{"formula": "Li6SbBi", "sg": "R-3m, #166", "case": "+1% biaxial strain parallel to (0001), zero out-of-plane strain", "xc": "SCAN", "calculated minimum direct band gap [eV]": 1.415}
{"formula": "3C-silicon carbide", "case": "ε_[110] = +3%, uniaxial", "xc": "r2SCAN meta-GGA", "strain energy [meV/atom]": 12.71, "uniaxial stress (tension positive) [GPa]": 13.44}
{"formula": "Ti8CN3", "sg": "C222, #21", "case": "(001) plane strained biaxially by +1%", "xc": "DFT (PBEsol)", "a [Å]": 5.901, "b [Å]": 8.884, "c-axis lattice parameter [Å]": 5.799, "calculated density [g/cm3]": 4.774, "average nearest-neighbor distance [Å]": 2.054, "distance from carbon to the closest atom in its first coordination shell [Å]": 2.069}
{"formula": "Ta2O5", "sg": "Pmmn", "lab value": "Ta2O5 (Pmmm): volume = 12.73 Å³/atom (diffraction)", "xc": "DFT (PBE)", "V/N [Å³ per atom]": 14}
{"formula": "AlZrTaC3", "sg": "C2/c", "xc": "DFT-LDA", "remark": "doubtful: it includes the strain energy of another functional's geometry", "relative energy vs. Imm2 ordering [meV/atom]": 7.564}
{"formula": "Nb4AsP3", "sg": "C2", "case": "-2.4% uniaxial strain along [010]", "xc": "DFT (PBE)", "strain energy [meV/atom]": 6.157, "uniaxial stress (tension positive) [GPa]": -4.953}
{"formula": "ordered HgS0.5Se0.5", "sg": "P3m1, #156", "case": "lattice parameters set to Cd2SSe values", "xc": "PET-OMat-S (machine-learned potential)", "remark": "without LO-TO splitting", "highest Γ-point phonon frequency [cm⁻¹]": 237}
{"formula": "TiTaNbAl9", "sg": "Fmm2", "xc": "r2SCAN meta-GGA", "largest Ta–ligand distance in the first coordination shell [Å]": 2.874}